DFT results

According to PBE+U, tetragonal Gd4Co4Ge7 (#139) has a lattice parameter a of 13.86 angstrom and a c-axis lattice parameter of 5.422 angstrom.
At the HSE level, wolframite-type ScTaO4 shows a calculated minimum direct energy gap of 5.755 eV.
At the SevenNet-l3i5+D3(BJ) (machine-learned potential) level, trigonal SiO2 (#152) (remark: without LO-TO splitting) shows a highest optical phonon frequency at Γ of 1123 cm⁻¹. As measured, it has a highest zone-centre phonon of 1157 cm⁻¹ (1.5 K, infrared reflectivity fit).
At the PBE+D3 level, trigonal S (#152) shows a volume per atom of 26 Å^3/atom. Measurements on S (Fddd) find a volume of 26.15 Å³/atom (293 K, diffraction).
According to GGA-PBEsol, tetragonal TiW4Ru5 (#123) (at the lattice parameters of TiNb4Ru5) (remark: doubtful) has an electronic DOS in a window of about ±0.2 eV centered on the Fermi energy of 1.203 states/eV per atom.
At the GW (G₀W₀@PBE) level, A-type La2O3 (+2% uniaxial deformation along [11-20]) shows a calculated VBM–CBM gap of 5.1 eV. When unstrained La2O3 (P-3m1) is measured, the band gap is 6.0 eV (approximate).
According to DFT-LDA, monoclinic InGaAl2O6 (#8) has a calculated VBM–CBM gap of 1.8 eV.
According to GGA-PBE, PdAuAl4 (R-3m) (at 2.5 GPa) has an electronic DOS in a window of about ±0.2 eV centered on the Fermi energy of 0.340 states/eV per atom.